r²SCAN gives GeMg$_4$P$_8$Sn$_3$ [P1] a volume of 24.3 A^3/atom. MACE-MPA-0 (machine-learned potential) gives Zn2SnSiAsP3 [P1] a volume of 22.1 A^3/atom. GGA-PBEsol gives Rh$_4$Ti [I4/m] a volume of 13.8 A^3/atom. MACE-MPA-0 (machine-learned potential) gives NbTiZn$_4$ [F$\bar{4}$3m] a volume of 15.3 A^3/atom. GGA-PBEsol gives Cs2Na2Mg4As3P [I4mm] a volume of 27.8 A^3/atom. PET-MAD-S 1.6 (machine-learned potential) predicts that InAlPAs [R3m] (+1% biaxial strain in the (0001) plane) has a volume of 24.6 A^3/atom. HSE predicts that AuI$_2$Rb$_3$ [I4/mmm] has a volume of 49.9 A^3/atom. r2SCAN+D3(BJ)-ATM predicts that W5Mo4 [C2/m] has a volume of 15.7 A^3/atom. GGA-PBEsol predicts that BiLaO$_6$Ra$_2$ [R$\bar{3}$] has a volume of 17.3 A^3/atom. SevenNet-0 (machine-learned potential) predicts that TaRhPtPd [I-4m2] has a volume of 15.5 A^3/atom. r2SCAN+D3(BJ)-ATM predicts that AgBiBr$_2$Cl$_4$Fr$_2$ [I4/mmm] has a volume of 33.1 A^3/atom. GGA-PBEsol predicts that BaBiO$_6$Pt [P312] (+0.5% uniaxial strain along [11-20]) has a volume of 16.3 A^3/atom. PET-OMAD-S (machine-learned potential) gives Al$_4$CN$_2$O [I$\bar{4}$2m] (at 9 GPa) a volume of 10.4 A^3/atom. optB86b-vdW predicts that HgGeS [P3m1] (-2.4% biaxial strain in the (0001) plane) has a volume of 24.9 A^3/atom. LDA predicts that AlN$_4$Sc$_2$Y [P4mm] has a volume of 11.3 A^3/atom. PET-OMAD-S (machine-learned potential) gives CdMgSe$_2$ [I4$_1$/amd] a volume of 21.4 A^3/atom. HISS gives Hg$_3$STe$_3$Zn [R3m] (+1.2% biaxial strain in the (11-20) plane) a volume of 30.9 A^3/atom. When BeO (P42/mnm) at ambient pressure is measured, the volume is 6.97 Å³/atom (diffraction). Tersoff (force field) gives β-beryllium monoxide (at 10 GPa) a volume of 7.6 A^3/atom. In the lab, unstrained Si (Ia-3) shows a volume of 18.26 Å³/atom (diffraction). r2SCANh predicts that Si [Ia-3] (-1.5% uniaxial strain along [001]) has a volume of 18.0 A^3/atom. r2SCAN+D3(BJ) predicts that CaClMgP [R$\bar{3}$m] has a volume of 23.4 A^3/atom. SOGGA11 predicts that GePb$_3$Se$_4$ [R$\bar{3}$m] has a volume of 26.2 A^3/atom. HSE gives Ba2CoSi [R3m] a volume of 33.8 A^3/atom. Experiment gives Au3Cu (Pm-3m) a volume of 15.58 Å³/atom (diffraction). mBEEF predicts that L12-ordered Au$_3$Cu has a volume of 15.7 A^3/atom. r2SCAN+D4 gives tellurium disulfide (TeS$_2$) [C2] (+2.4% biaxial strain in the (100) plane) a volume of 27.8 A^3/atom. GGA-PBEsol predicts that GaIn$_3$S$_3$Se [Pm] (-2% biaxial strain in the (001) plane) (remark: doubtful: it relaxed to a cell whose proportions differ from the given one's by over 8%) has a volume of 22.2 A^3/atom. WC predicts that BGePSi [Cc] has a volume of 15.9 A^3/atom. SCAN+rVV10 predicts that calcium hexafluoroplumbate(IV) (CaPbF$_6$) [Fm$\bar{3}$m] (at 2 GPa) has a volume of 19.3 A^3/atom. HSE gives GaRu$_2$W [P4/mmm] a volume of 13.9 A^3/atom. rVV10 gives AgAuS [P21/m] (+1% biaxial strain in the (100) plane) a volume of 23.4 A^3/atom. PET-OMat-S (machine-learned potential) predicts that B$_2$InN$_6$Sc$_2$Y [Cm] has a volume of 11.5 A^3/atom. r2SCAN+rVV10 gives Ba$_6$Ca$_2$SrZn$_3$ [Cmm2] (+3% biaxial strain in the (001) plane) a volume of 44.5 A^3/atom. HSE12 gives AlCaCuSr [Cm] a volume of 32.5 A^3/atom.